| formula | space group | system | functional | remark | result | lab value |
|---|---|---|---|---|---|---|
| BiSb5Se6 | No. 156 | with the lattice vectors of BiSb5Te6 | PBE+D3(BJ) | doubtful | density of states within about 0.4 eV of the Fermi energy 0.151 states/eV per atom | - |
| tiemannite (HgSe) | - | - | PBEsol | - | longitudinal sound velocity vl (polycrystalline) 2.974 km/s; transverse elastic wave velocity in the polycrystal 1.344 km/s; ΘD (elastic) 146.8 K | Debye temperature = 151 K (from elastic constants, 10 MHz pulse-echo elastic constants) |
| Ru2WTi | No. 123 | biaxial ε∥ = -3%, (001) plane | r²SCAN | - | density of states within about 0.2 eV of the Fermi energy 0.624 states/eV per atom; avg. Fermi velocity vF 5.338 10⁵ m/s; mean in-plane normal stress in the tension-positive convention -11.82 GPa | - |
| PdTi2TaSi4 | No. 47 | - | PBEsol | - | a-axis length 3.663 Å; b-axis lattice constant 4.363 Å; unit-cell edge length c 7.221 Å; ρ 7.130 g/cc; mean NN distance 2.555 Å; minimum first-shell coordination distance d_min of Si 2.538 Å | - |